DFT results

AgAl3 (C2/m, monoclinic), (0 0 1) surface plane, slab thickness = 4.8 Å | DFT-PBEsol | average DOS within approximately ±0.2 eV of the Fermi level: 0.367 states/eV per atom
AlCu (P-6m2, hexagonal), (11-20) surface plane, slab thickness = 9.8 Å | rSCAN | calculated band gap: 0.0 eV [expt.: bulk AlCu (body-centered orthorhombic): band gap = 0 eV (metallic, no gap)]
GeSiCSn (P3m1, trigonal), (11-20) surface plane, slab thickness = 7.5 Å | DFT-PBEsol (remark: doubtful: it includes the strain energy of another functional's geometry) | E_surf: 0.9 J/m2
Cd4Zn2SeSTe4 (C2, monoclinic) | DFT-r2SCAN | m_h* (harmonic average over directions): 0.231 m0 | ΔH_mix relative to Cd2ZnSTe2 (Imm2) and Cd2ZnSeTe2 (Imm2): -0.377 meV per atom
silica, (001) surface slab, ca. 9 Å thick, outermost oxygen exchanged for selenium | HSE06@PBE | valence band maximum below the vacuum level: 7.2 eV
MnHgSeTe (P3m1, trigonal), (11-20) surface plane, slab thickness = 8.8 Å | DFT-PBEsol (remark: not the ground state) | electron affinity (EA): 4.6 eV
VW3 (Fm-3m, cubic) | DFT-PBE | atomic volume: 15 Å³ per atom
ditantalum nitride (P-31m, trigonal), neutral Ta vacancy, supercell size: 27 atoms, chemical potential limit: N-rich | DFT-PBE | defect formation energy: 1.1 eV
Ga3AlN2P2 (P3m1, trigonal) | PBE+D3(BJ) | average DOS within approximately ±0.4 eV of the Fermi level: 0.074 states/eV per atom
TeCrO6 (Pm, monoclinic), isolated sheet, 1L | PBE+D3(BJ) | calculated band gap: 1.1 eV
MgGeFe4O8 (F-43m, cubic) | WC | average DOS within approximately ±0.4 eV of the Fermi level: 0.419 states/eV per atom | spin polarisation in the vicinity of the Fermi level: -85.28 % | maximum spin magnetic moment on a single atom: 3.830 Bohr magnetons
Cs2PbCdBr5Cl (Pmmm, orthorhombic) | HSE06@PBE | calculated band gap: 1.4 eV
FeCoP2S6 (C2, monoclinic), isolated sheet, thickness of 2 layers | rev-vdW-DF2 | cleavage energy E_cl: 0.3 J/m2
germanium diselenide (I-42d, tetragonal), (1 1 0) surface plane, slab thickness = 12.9 Å | DFT-PBE | mean nearest-neighbor separation: 2.346 Å | film thickness (nucleus to nucleus): 12.94 Å | closest atom–atom distance: 2.179 Å
Ga3AsP2 (Cmc21, orthorhombic), (1 0 0) surface plane, slab thickness = 17.5 Å | HSE06@PBE | electron affinity (EA): 3.6 eV
HfTi2N3 (P-3m1) | DFT-PBE | average DOS within approximately ±0.4 eV of the Fermi level: 0.387 states/eV per atom
1T-SnSe2 (P-3m1), sheet, 4 layers | r2SCAN+rVV10 | valence band maximum below the vacuum level: 6.2 eV
MgCdZn2S4 (R3m, rhombohedral) | DFT-PBEsol | a-axis length: 3.917 Å | lattice constant c: 38.64 Å
CoCu5 (R-3m, rhombohedral), neutral Co vacancy, 24-atom supercell | DFT-PBEsol | average DOS within approximately ±0.4 eV of the Fermi level: 0.719 states/eV per atom | spin polarisation in the vicinity of the Fermi level: -51.56 % | net spin magnetic moment per cell: 4.737 Bohr magnetons | maximum spin magnetic moment on a single atom: 1.464 Bohr magnetons
ilmenite-type zinc metastannate | WC | calculated band gap: 1.2 eV [expt.: band gap = 3.7 eV (powder, optical absorption)]
SnGe2SiO8 (C2/m, monoclinic), Ga at the Sn position, 1 out of 4 | DFT (LDA) (remark: doubtful: it includes the strain energy of another functional's geometry) | substitution energy: 0.2 eV
InGaSSe (P3m1) | PBE+D3(BJ) | electron effective mass m*: 0.13 m0
ScGaSb2 (R-3m, rhombohedral) | revTPSS | average DOS within approximately ±0.4 eV of the Fermi level: 0.614 states/eV per atom
bridgmanite (magnesium metasilicate) | SevenNet-0+D3(BJ) (machine-learned potential) | formation energy per atom: -2.8 eV per atom [expt.: formation enthalpy = -1457 kJ/mol, or -3.0206 eV/atom (Mg-perovskite, 298 K)]
NbMoW2Se8 (Pmm2) | PET-OMAD-S (machine-learned potential) (remark: doubtful: it includes the strain energy of another functional's geometry) | ΔH_mix relative to NbMo3Se8 (Pmm2) and NbW3Se8 (Pmm2): -0.834 meV per atom
NbWS4 (Cm, monoclinic) | PBE+D3(BJ) | average DOS within approximately ±0.2 eV of the Fermi level: 0.453 states/eV per atom
B12P6As3BiSb2 (Pm, monoclinic), neutral B vacancy (site 4 of 9), 24-atom cell, chemical potentials of the pure elements | PET-MAD-S 1.6 (machine-learned potential) | defect formation energy: 1.5 eV
half-Heusler HfNiSn (F-43m) | PW91 (remark: doubtful: it includes the strain energy of another functional's geometry) | formation energy per atom: -0.6 eV per atom
CsCl-type YIr, (1 1 0) surface plane, slab thickness = 19.1 Å | DFT-PBEsol (remark: doubtful) | average DOS within approximately ±0.2 eV of the Fermi level: 0.556 states/eV per atom
tantalum diselenide (P63/mmc, hexagonal) | DFT-PBE | average DOS within approximately ±0.2 eV of the Fermi level: 0.814 states/eV per atom
TiMoS2Se2 (P-6m2, hexagonal), neutral Se vacancy, 24-atom supercell | r2SCAN+D3(BJ) | mean outward relaxation of the nearest neighbours around the defect: -0.040 Å | maximum atomic displacement in the host lattice: 0.044 Å
silver chromium disulfide (R3m, rhombohedral) | DFT-PBEsol | atomic volume: 17 Å³ per atom [expt.: volume = 17.93 Å³/atom (4 K, diffraction)]